Computed values

Al1 N3 Sc2 [P-3m1] was studied in r²SCAN, where its lattice parameter along the a axis equals 3.091 Å, its c-axis length equals 7.532 Å, its density equals 4.233 g/cm3, its mean nearest-neighbour distance equals 2.165 Å, its shortest center-to-vertex distance in the N coordination polyhedron equals 2.109 Å and its longest N bond length in the first coordination shell equals 2.221 Å.
Within DFT-LDA, Mo1 Pd1 Ta2 [Fm-3m] is found to have an elastic stiffness coefficient c44 of 102.0 GPa, a Poisson's ratio (Hill) of 0.376, a polycrystalline longitudinal sound velocity of 4.805 km s⁻¹, a speed of sound (shear waves, polycrystal) of 2.142 km s⁻¹ and a Debye temperature from elastic wave velocities of 285.6 K.
Al2 La2 S1 Se3 [Pm] was studied in HISS, where its bulk modulus B0 equals 56 GPa.
Within PET-OMat-S (machine-learned potential), Ba1 Ca1 Sb1 [P4/nmm] is found to have an atomic volume of 38 Å^3/atom.
Within GGA-PBEsol, B1 Ga1 P2 [R3m] (+1% biaxial strain in the (0001) plane) (remark: without LO-TO splitting) is found to have a highest Γ-point phonon frequency of 721 1/cm.
Within DD-r²SCANH, Ga1 Li2 Sc1 Se4 [I-4] is found to have a calculated minimum vertical band gap of 4.051 eV.
Al1 As1 Ga2 In1 N3 [Pm] was studied in r²SCAN-L, where its DOS near EF (about ±0.2 eV) equals 0.071 states/eV per atom.
Within r²SCAN, Ge1 O2 Si1 Sr6 [Imm2] (at 1.5 GPa) is found to have a min. optical phonon freq. at Γ (imag. as negative) of 10.34 1/cm.
Within r²SCAN, Cu2 Ge1 Se3 Te1 Zn1 [Cm] is found to have an E_form of -0.4 eV atom⁻¹.
S2 Te1 Zn3 [I-4m2] (-1.5% uniaxial strain along [001], other dimensions held) was studied in GLLB-SC, where its calculated minimum vertical band gap equals 2.213 eV.
Mo1 Se2 Te2 W1 [P-6m2] was studied in SOGGA (remark: doubtful), where its hole eff. mass (directional harmonic avg.) equals 0.942 m_e.
Nb1 Pt1 Si1 [P4/nmm] was studied in GGA-PBEsol, where its min. optical phonon freq. at Γ (imag. as negative) equals 30.34 1/cm, its phonon-induced electrical resistivity parallel to the basal plane at 300 K equals 47.71 μΩ cm, its phonon resistivity ρph parallel to c at T = 300 K equals 19.18 μΩ cm, its e-ph coupling constant equals 0.445 and its average distance an electron travels between collisions at 300 K equals 5.134 nm.
Within r²SCAN, ZrPd2Ga [Fm-3m] is found to have a density of 9.406 g/cm3, a mean nearest-neighbour distance of 2.778 Å, a lattice parameter along the a axis of 6.415 Å and an average distance from the Ga site to its 8 nearest neighbors of 2.778 Å. In experiments on it, a = 6.375 Å (polycrystal, powder XRD).
Within GGA-PBEsol, Fe3 Mo1 Si2 [P4/mmm] (remark: without LO-TO splitting) is found to have a highest Γ-point phonon frequency of 448 1/cm.
TaCoGe [P4/nmm] was studied in GGA-PBEsol (remark: without LO-TO splitting), where its highest Γ-point phonon frequency equals 322 1/cm.
Within HSE, Cd2 In1 Li1 Se4 [I-42m] is found to have an atomic volume of 28 Å^3/atom.
Within SOGGA, Cd1 Hg1 Se4 Zn2 [P-42m] (on the lattice of CdHgZn2S4) (remark: without LO-TO splitting) is found to have a highest Γ-point phonon frequency of 277 1/cm.
Within PET-OMat-S (machine-learned potential), Be2STe [I-42d] (+1.2% biaxial strain in the (001) plane) is found to have an atomic volume of 18 Å^3/atom.
Pb1 S1 Se1 Sn1 [P2/m] (+0.8% biaxial strain in the (010) plane) was studied in MACE-MPA-0 (machine-learned potential) (remark: without LO-TO splitting), where its highest Γ-point phonon frequency equals 196 1/cm.
Within PET-OMat-S (machine-learned potential), Co1 Nb1 Si2 [P4/nmm] is found to have a bulk modulus B0 of 169 GPa.
Within HISS, BSeCl [Amm2] (+2% uniaxial strain along [010]) is found to have a calculated minimum vertical band gap of 3.379 eV.
Within SevenNet-l3i5 (machine-learned potential), CuAl2-type Ta2Ni (-2% biaxial strain in the (100) plane) is found to have a strain energy Es of 8.226 meV atom⁻¹ and an average in-plane stress (tensile positive) of -4.336 GPa.
Bi1 O4 Sc1 [C2/c] was studied in HSE, where its atomic volume equals 12 Å^3/atom.
Within HSE, Hf2 Mo1 Pd1 [Fm-3m] is found to have a DOS near EF (about ±0.2 eV) of 0.321 states/eV per atom and a mean Fermi speed of 4.608 10⁵ m/s.